Simulation summary

At the rMS-RPBEl level, Ga₆AsSb₅ [Pmm2] shows a cell volume per atom of 28.5 Å3/atom.
According to LDA, In₃AlSbAs₃ [Pmm2] (under 2 GPa) has a cell volume per atom of 26.8 Å3/atom.
According to HSE03, Ag₅Mg [R32] has a cell volume per atom of 17.9 Å3/atom.
At the GFN1-xTB (tight binding) level, α-Ti [P6₃/mmc] (+1% (101̄0) biaxial strain) shows a cell volume per atom of 18.5 Å3/atom. When unstrained Ti (P63/mmc) is measured, the volume is 17.66 Å³/atom (diffraction).
According to HSE12+SOC, KLi₂VO₄ [I4̄2m] has a theoretical energy gap of 6.03 eV.
According to r2SCAN, KVOBr₃Cl [P1] (remark: doubtful) has a direction-averaged optical dielectric constant of 4.573 and a direction-averaged n(0) of 2.139.
According to HSE06, InAl₂NP₂ [Cm] has a theoretical minimum direct band gap of 0.834 eV, a VRH shear modulus G of 55.44 GPa, an E_Hill of 141.2 GPa, an isotropic Poisson ratio (VRH) of 0.274, an empirical-model Hv of 8.372 GPa and a longitudinal wave velocity of the polycrystalline aggregate of 6.865 km s⁻¹.
According to PBEsol, Ru₂Co [P6̄2m] has an electron-phonon resistivity at 300 K of 25.0 uOhm cm.
At the HSE06 level, Ti₂Ta₂C₃ [C2/m] shows a cell volume per atom of 11.9 Å3/atom.
At the PET-OMAD-S+D3(BJ) (machine-learned potential) level, Na₃InI₂Cl₄ [P1̄] (+3% (001) biaxial strain) (remark: without LO-TO splitting) shows a maximum zone-center phonon frequency (no LO-TO splitting) of 228 cm^-1.
According to HSE06+BSE, Al4CO4 [Cmc21] (+1.5% uniaxial strain along [001]) has a refractive index at λ = 589 nm from the Bethe–Salpeter equation of 1.910. Experiment gives unstrained Al4CO4 (orthorhombic) a refractive index of 1.985 (at 589 nm, least principal value).
At the PET-OMAD-S (machine-learned potential) level, Li4SrN2 [I41/amd] (remark: without LO-TO splitting) shows a maximum zone-center phonon frequency (no LO-TO splitting) of 717 cm^-1.
According to r2SCAN, BaCa5Si2O2 [Imm2] has a polycrystalline transverse sound velocity of 3.269 km s⁻¹ and a Debye characteristic temperature from elastic data of 382.0 K.
According to PET-MAD-S 1.6 (machine-learned potential), BaCaAu₂P₂ [P3̄m1] has a C44 of 32.34 GPa, an isotropic Poisson ratio (VRH) of 0.255, a longitudinal wave velocity of the polycrystalline aggregate of 3.934 km s⁻¹, a polycrystalline transverse sound velocity of 2.255 km s⁻¹ and a Debye characteristic temperature from elastic data of 261.6 K.
At the r²SCAN+D3(BJ) level, Li₂TlGaTe₄ [I4̄] shows a static dielectric constant κ of 11.5.
At the r2SCAN level, CsK₂RbAu₂P₂ [Pm] (-1% (001) biaxial strain) shows a theoretical minimum direct band gap of 1.155 eV.